DFT results

[r2SCAN meta-GGA] cubic GaVO₄ (gallium vanadate) (F4̄3m), on the lattice of AlVO4: calculated direct gap Eg,dir = 4.472 eV
[r2SCAN+D4] rutile MgF2 (P42/mnm): ⟨ε∞⟩ = 1.953, orientationally averaged refractive index in the long-wavelength limit = 1.397, birefringence n∥ − n⊥ relative to the optic axis = 0.013; vs experimental value: electronic permittivity 1.9 (rutile), refractive index 1.384 (at 400 nm), size of the birefringence 0.012 (single crystal, green light, optically positive)
[DD-RSH-CAM] hexagonal LiSrAs (P6₃/mmc): calculated energy band gap = 1.9 eV
[DFT (PBEsol)] In2Te5 (I4/m): bulk modulus K = 20 GPa
[r2SCAN meta-GGA] monoclinic RbK₂InCl₄ (P2/m), +0.75% biaxial strain in the (001) plane: calculated direct gap Eg,dir = 3.872 eV
[DFT (PBEsol)] cubic CdPtSn (F4̄3m): heat of formation = -0.4 eV atom⁻¹
[WC] SnAs (P63/mmc): cell volume per atom = 24 Å^3/atom
[r2SCAN meta-GGA] monoclinic MgV₂O₆ (magnesium metavanadate) (C2/m), -2.4% uniaxial strain along [100] (remark: doubtful: a label or description may not fit the structure that was computed): cell volume per atom = 13 Å^3/atom; vs experimental value: unstrained MgV2O6 (C2/m): volume 11.28 Å³/atom (diffraction)
[DFT-LDA] tetragonal AlGe₂Sb (I4̄2d): cell volume per atom = 25 Å^3/atom
[SevenNet-0 (machine-learned potential)] orthorhombic MoPtNi₂ (Pmm2) (remark: without LO-TO splitting): ω_max(Γ) = 245 cm⁻¹
[WC] La2ZnGa (P4/mmm): calculated energy band gap = 0.0 eV
[LDA (VWN)] cubic TiPdNiSi (F4̄3m): density of electronic states g(E) within roughly 0.2 eV on either side of the Fermi level = 0.645 states/eV per atom, average electron speed at the Fermi level = 3.087 10⁵ m/s
[rSCAN] Ta2Si (I4/mcm), +1.2% uniaxial strain along [100]: density of electronic states g(E) within roughly 0.2 eV on either side of the Fermi level = 0.506 states/eV per atom, strain energy Es = 1.621 meV atom⁻¹, σ (uniaxial, tension positive) = 2.844 GPa
[optB88-vdW] hexagonal SrTe (strontium telluride) (P6₃/mmc), at 3 GPa: cell volume per atom = 35 Å^3/atom
[SevenNet-l3i5 (machine-learned potential)] orthorhombic LaAuS₂ (Pnnm): bulk modulus K = 45 GPa
[DFT-LDA] tetragonal Ca₈SnGeP₂ (I4/mmm): lowest zone-center optical phonon frequency (negative if imaginary) = 78.45 cm⁻¹
[MS2] trigonal SrCoO₆Cl (P312): heat of formation = -0.9 eV atom⁻¹
[DFT (PBEsol)] trigonal Ta₂V₂CN (P3̄m1): density of electronic states g(E) within roughly 0.2 eV on either side of the Fermi level = 0.467 states/eV per atom, shear modulus (VRH average) = 127.1 GPa, Young's modulus (Voigt–Reuss–Hill average) = 326.7 GPa, C11 = 465.3 GPa, C12 = 152.3 GPa, C13 = 147.1 GPa
[BEEF-vdW] orthorhombic BaSrSnS₄ (Ama2): calculated energy band gap = 2.5 eV
[HSE06 hybrid DFT] monoclinic Pt₂Ge₂TeS (P2₁): calculated energy band gap = 0.6 eV
[sX-LDA] hexagonal lanthana, +1.8% shear strain between [1-100] and [0001]: calculated direct gap Eg,dir = 5.104 eV; vs experimental value: La2O3 (C-form, Ia-3): optical gap 5.6 eV (film, onset of strong absorption, UV absorption edge)
[HSE06 hybrid DFT] orthorhombic HfZr₄ (Immm), +1% biaxial strain in the (010) plane: cell volume per atom = 23 Å^3/atom
[HSEsol] tetragonal CrLi₈ (I4/mmm): density of electronic states g(E) within roughly 0.2 eV on either side of the Fermi level = 0.303 states/eV per atom, near-EF spin polarization = -11.29 %, largest local magnetic moment (spin contribution) = 4.523 μ_B
[HSE12] Cd2VO4 (C2/m) (remark: doubtful): harmonic mean of the directional hole effective masses = 1.510 m_0